Computed values

| Crystal | Symmetry | Case | Theory | Remark | Result | observed |
|---|---|---|---|---|---|---|
| YScTe2 | R-3m | - | DFT (PBEsol) | - | crystal density 6.146 g/cm³; mean nearest-neighbour (NN) spacing 2.944 Å; length of lattice vector a 4.197 Å; unit-cell parameter c 20.68 Å; ⟨d⟩ from the Y site to its 6 NNs 3.036 Å | - |
| tetragonal Hg3 S2 Sn1 Te2 | P4/mmm | - | r2SCAN meta-GGA | - | crystal density 8.379 g/cm³; mean nearest-neighbour (NN) spacing 2.875 Å; length of lattice vector a 4.119 Å; unit-cell parameter c 12.14 Å; ⟨d⟩ from the Hg site to its 6 NNs 2.948 Å | - |
| CdPbSe2 | P-6m2 | - | r2SCAN+rVV10 | - | crystal density 5.736 g/cm³; mean nearest-neighbour (NN) spacing 2.694 Å; length of lattice vector a 4.282 Å; unit-cell parameter c 17.41 Å; ⟨d⟩ from the Pb site to its 3 NNs 2.841 Å | - |
| rhombohedral La1 O3 Sc1 | R32 | - | DFT (PBEsol) | - | crystal density 5.459 g/cm³; mean nearest-neighbour (NN) spacing 2.179 Å; length of lattice vector a 5.824 Å; unit-cell parameter c 14.41 Å; ⟨d⟩ from the La site to its 6 NNs 2.418 Å | La1 O3 Sc1 (perovskite, Pnma): density = 5.786 g/cm³ (from unit-cell volume) |
| monoclinic B2 N3 Sb1 | Cm | - | DFT (PBE) | - | crystal density 3.377 g/cm³; mean nearest-neighbour (NN) spacing 1.556 Å; length of lattice vector a 14.12 Å; lattice parameter b 2.716 Å; unit-cell parameter c 10.42 Å; angle β between the conventional lattice vectors a and c 114.1 degrees | - |
| β-CuCl | - | - | DFT (PBEsol) | doubtful | crystal density 4.466 g/cm³ | CuCl (F-43m): density = 4139 kg/m³ |
| KSr2AsI2 | P-6m2 | - | DFT (PBEsol) | - | crystal density 4.061 g/cm³; mean nearest-neighbour (NN) spacing 3.281 Å; length of lattice vector a 4.494 Å; unit-cell parameter c 12.70 Å; ⟨d⟩ from the K site to its 6 NNs 3.462 Å | - |
| YScAlN3 | P3m1 | - | DFT (PBE) | - | crystal density 4.867 g/cm³; mean nearest-neighbour (NN) spacing 2.229 Å; length of lattice vector a 3.207 Å; unit-cell parameter c 7.771 Å; ⟨d⟩ from the Al site to its 6 NNs 2.166 Å | - |
| hexagonal Ge1 Ni2 | P63/mmc | - | DFT (PBEsol) | - | crystal density 9.216 g/cm³; mean nearest-neighbour (NN) spacing 2.364 Å; length of lattice vector a 3.973 Å; unit-cell parameter c 5.009 Å; ⟨d⟩ from the Ge site to its 11 NNs 2.506 Å | a = 3.95, c = 5.04 Å (NiAs type) |
| vacancy-ordered double perovskite Rb2SnCl6 | Fm-3m | - | DFT (PBE) | - | crystal density 2.930 g/cm³; mean nearest-neighbour (NN) spacing 2.747 Å; length of lattice vector a 10.44 Å; average Cl-site bond length (first coordination sphere) 2.477 Å | a = 10.12 Å (K2PtCl6 type (J11)) |
| spinel ZnIn2O4 | - | - | DFT (PBEsol) | - | crystal density 6.688 g/cm³; mean nearest-neighbour (NN) spacing 2.068 Å; length of lattice vector a 8.934 Å; ⟨d⟩ from the Zn site to its 4 NNs 2.022 Å | - |
| trigonal Re1 S1 Se3 Sn1 | P3m1 | - | PBE+D3(BJ) | - | crystal density 7.366 g/cm³; mean nearest-neighbour (NN) spacing 2.591 Å; length of lattice vector a 3.519 Å; unit-cell parameter c 12.06 Å; ⟨d⟩ from the Sn site to its 6 NNs 2.707 Å | - |
| CaGe2 | Cmmm | - | DFT (PBEsol) | - | crystal density 4.476 g/cm³; mean nearest-neighbour (NN) spacing 2.664 Å; length of lattice vector a 4.739 Å; lattice parameter b 6.896 Å; unit-cell parameter c 4.208 Å; min. NN distance for Ca 3.054 Å | - |
| TaZrC | P3m1 | - | DFT (PBE) | - | crystal density 10.21 g/cm³; mean nearest-neighbour (NN) spacing 2.242 Å; length of lattice vector a 3.207 Å; unit-cell parameter c 25.94 Å; ⟨d⟩ from the Zr site to its 3 NNs 2.297 Å | - |
| tetragonal Ce2 In1 O2 | I4/mmm | - | DFT (PBEsol) | - | crystal density 7.058 g/cm³; mean nearest-neighbour (NN) spacing 2.526 Å; length of lattice vector a 3.925 Å; unit-cell parameter c 13.04 Å; ⟨d⟩ from the In site to its 22 NNs 3.762 Å | - |
| tetragonal Li2 O7 Pb1 Ta2 | I4/mmm | - | DFT (PBEsol) | - | crystal density 8.106 g/cm³; mean nearest-neighbour (NN) spacing 2.038 Å; length of lattice vector a 3.960 Å; unit-cell parameter c 18.16 Å; ⟨d⟩ from the Ta site to its 6 NNs 1.989 Å | - |
| orthorhombic O3 Sb2 | Fdd2 | - | PBE+D3(BJ) | - | crystal density 4.826 g/cm³; mean nearest-neighbour (NN) spacing 1.983 Å; length of lattice vector a 9.609 Å; lattice parameter b 18.40 Å; unit-cell parameter c 4.539 Å; ⟨d⟩ from the Sb site to its 3 NNs 1.992 Å | O3 Sb2 (orthorhombic (valentinite), Pccn): density = 5.67 g/cm³ (298 K) |
| orthorhombic Na6 Si1 Te1 | Pmmm | - | DFT (PBEsol) | - | crystal density 1.641 g/cm³; mean nearest-neighbour (NN) spacing 2.902 Å; length of lattice vector a 5.407 Å; lattice parameter b 5.864 Å; unit-cell parameter c 9.373 Å; ⟨d⟩ from the Si site to its 8 NNs 2.989 Å | - |
| ZnMgSeTe | P3m1 | - | r2SCAN meta-GGA | - | crystal density 4.427 g/cm³; mean nearest-neighbour (NN) spacing 2.582 Å; length of lattice vector a 4.258 Å; unit-cell parameter c 7.076 Å; ⟨d⟩ from the Zn site to its 4 NNs 2.581 Å | - |
| rhombohedral Co3 Fe1 Te8 | R-3 | - | DFT (PBE) | - | crystal density 8.337 g/cm³; mean nearest-neighbour (NN) spacing 2.584 Å; length of lattice vector a 8.897 Å; unit-cell parameter c 10.92 Å; ⟨d⟩ from the Te site to its 4 NNs 2.677 Å | - |
| orthorhombic Br1 Mg1 Ni1 P1 | Pmm2 | - | DFT (PBEsol) | - | crystal density 3.748 g/cm³; mean nearest-neighbour (NN) spacing 2.311 Å; length of lattice vector a 3.525 Å; lattice parameter b 4.034 Å; unit-cell parameter c 6.041 Å; ⟨d⟩ from the Ni site to its 4 NNs 2.312 Å | - |
| orthorhombic As2 Ga3 P1 | Pmm2 | - | DFT (PBEsol) | - | crystal density 4.958 g/cm³; mean nearest-neighbour (NN) spacing 2.398 Å; length of lattice vector a 3.952 Å; lattice parameter b 11.86 Å; unit-cell parameter c 5.573 Å | - |
| rhombohedral ordered Cs0.5K0.5F | R-3m | - | DFT (PBE) | - | crystal density 3.628 g/cm³; mean nearest-neighbour (NN) spacing 2.836 Å; length of lattice vector a 4.067 Å; unit-cell parameter c 20.13 Å; ⟨d⟩ from the K site to its 6 NNs 2.782 Å | - |
| tetragonal Ir8 Nb3 Ti1 | P-4m2 | - | DFT (PBE) | - | crystal density 15.95 g/cm³; mean nearest-neighbour (NN) spacing 2.725 Å; length of lattice vector a 5.159 Å; unit-cell parameter c 7.292 Å; ⟨d⟩ from the Ir site to its 6 NNs 2.579 Å | - |
| Ga3AlSb2As2 | P-4m2 | - | DFT (PBEsol) | - | crystal density 5.074 g/cm³; mean nearest-neighbour (NN) spacing 2.542 Å; length of lattice vector a 4.178 Å; unit-cell parameter c 11.80 Å; ⟨d⟩ from the Sb site to its 4 NNs 2.625 Å | - |
| willemite-II Si3N4 | I-43d | under biaxial strain of -4.5% in the (110) plane | DFT (PBEsol) | - | crystal density 3.698 g/cm³; mean nearest-neighbour (NN) spacing 1.704 Å; shortest Si nearest-neighbour distance 1.699 Å; maximum distance from Si to its first-shell neighbors 1.737 Å; strain component in the direction normal to (110) 2.599 % | unstrained Si3N4 (P63/m): density = 3.2 g/cm³ (ceramic, hot-pressed, >95% Si3N4) |
| cubic Cl6 Cs1 Rb1 Tl1 Y1 | F-43m | - | DFT (PBEsol) | - | crystal density 3.442 g/cm³; mean nearest-neighbour (NN) spacing 2.909 Å; length of lattice vector a 11.18 Å; ⟨d⟩ from the Y site to its 6 NNs 2.598 Å | - |
| rhombohedral ordered Cd0.5Zn0.5O | R3m | - | r2SCAN meta-GGA | - | crystal density 6.271 g/cm³; mean nearest-neighbour (NN) spacing 2.015 Å; length of lattice vector a 3.363 Å; unit-cell parameter c 17.01 Å; ⟨d⟩ from the Cd site to its 4 NNs 2.168 Å | - |
| trigonal Al1 In2 Sb3 | P3m1 | - | DFT (PBE) | - | crystal density 5.016 g/cm³; mean nearest-neighbour (NN) spacing 2.780 Å; length of lattice vector a 4.594 Å; unit-cell parameter c 22.53 Å; ⟨d⟩ from the Sb site to its 4 NNs 2.815 Å | - |
| tetragonal Bi2 O2 Te1 | I4/mmm | - | DFT (PBEsol) | - | crystal density 9.650 g/cm³; mean nearest-neighbour (NN) spacing 2.549 Å; length of lattice vector a 3.969 Å; unit-cell parameter c 12.62 Å; ⟨d⟩ from the Te site to its 20 NNs 3.645 Å | a = 3.98, c = 12.7 Å (tetragonal layered) |
| tetragonal Ba1 O6 Pb1 Sn2 | P4/mmm | - | DFT (PBEsol) | - | crystal density 8.183 g/cm³; mean nearest-neighbour (NN) spacing 2.213 Å; length of lattice vector a 4.099 Å; unit-cell parameter c 8.189 Å; ⟨d⟩ from the Sn site to its 6 NNs 2.049 Å | - |
| tetragonal ordered PbS0.4Se0.4Te0.2 | I-4m2 | at 0.5 GPa | DFT (PBEsol) | - | crystal density 7.337 g/cm³; mean nearest-neighbour (NN) spacing 2.868 Å; shortest Te nearest-neighbour distance 3.097 Å; maximum distance from Te to its first-shell neighbors 3.097 Å; volumetric change -18.67 % | - |